Compound & Space group & System & Functional & Remark & Result & measured \\
\hline
Zn2Al2Se5 & C2 & - & HSEsol & - & calculated band gap 3.0 eV & - \\
Sr3SiO5 & P4/ncc & site: Sr1 & PBEsol, at the excited state's structure & - & depth of Ce³⁺'s 5d level below the conduction band 0.95 eV & - \\
InZnPS & R3m & - & r2SCAN+rVV10 & - & magnetic moment 0.0 μB per atom & - \\
Ga2ZnGeAs4 & I-4 & - & r2SCAN+rVV10 & - & formation energy -0.3 eV per atom & - \\
Mn15Co21Zn2 & P-1 & (1-10) surface & DFT-r2SCAN & - & work function 4.1 eV & - \\
ZnGa(PO4)F2 & Pna21 & - & DFT-HSE06 & - & volume 11 Å³ per atom & - \\
Lu4Sc11O21 & P-1 & (112) surface & DFT-PBEsol & - & surface energy 1.3 J/m² & - \\
BiLi2SbO6 (001) & C2 & slab: large & the study of adsorption in HSE06 (starting from r2SCAN's structures) & - & adsorption energy of OH by HSE06 2.57 eV & - \\
Pd3Pb3Bi4 & I-43d & (110) surface & r2SCAN+rVV10 & - & work function 4.0 eV & - \\
InBiSe3 & R3m & - & DFT-HSE06 & - & calculated least direct gap 1.62 eV; calculated band gap with spin-orbit coupling 0.94 eV; density 6.35 g/cm³; energy above competing phases 24 meV/atom & InBiSe3 (alloy, R-3m): band gap = 0.85 eV (film, optical) \\
Zn7Fe24Ti (001) & Cm & - & RPBE & - & adsorption energy of C by RPBE 3.08 eV; adsorption energy of O by RPBE -0.70 eV; adsorption energy of C less that of O by RPBE 3.79 eV & - \\
AuCs2 (0001) & P63/mmc & - & r2SCAN+rVV10 & - & surface energy 0.1 J/m² & - \\
TiS3 & P21/m & - & r2SCAN+D3 & - & shear modulus 28 GPa; Young's modulus 70 GPa & - \\
Mg2B & P-3m1 & H in an interstitial position & DFT-r2SCAN & in a cell of 18 atoms & binding energy of one added H atom -0.13 eV; volume that one added H atom takes up 3.4 Å³ & - \\
ReV2 & I4/mmm & - & DFT (LDA) & - & density 12.27 g/cm³; energy above competing phases -12 meV/atom; states at Fermi level 0.41 per eV per atom & - \\
AlMgLaSiN4 & I-4 & - & DFT-r2SCAN & - & calculated band gap 3.0 eV & - \\
Zn6PdRu & Fm-3m & - & DFT-r2SCAN & - & density 9.14 g/cm³; energy above competing phases 3 meV/atom; cohesive energy 2.68 eV/atom; states at Fermi level 0.44 per eV per atom & - \\
HfBaN2 & P4/nmm & neutral vacant N site, N-rich & DFT-PBEsol & - & formation energy 3.0 eV & - \\
Ni2Zn3Ge & Fd-3m & (100) surface & the study of adsorption in HSE06 (starting from r2SCAN+rVV10's structures) & - & adsorption energy of O by HSE06 0.27 eV & - \\
CoFe3B8 & Pm & - & DFT-r2SCAN & - & formation energy -0.1 eV per atom & - \\
LiMn11Ge11O33(CO3) & P1 & - & DFT-HSE06 & - & volume 12 Å³ per atom & - \\
CsAs2S3 & Pmmn & - & DFT-HSE06 & - & calculated band gap 2.5 eV & - \\
Fe2O13N4 & C2 & - & r2SCAN+U+rVV10 & - & calculated band gap 2.9 eV & - \\
Al2Mn4Bi2PbCaO16 & Pm & - & r2SCAN+U+rVV10 & - & bulk modulus 111 GPa & - \\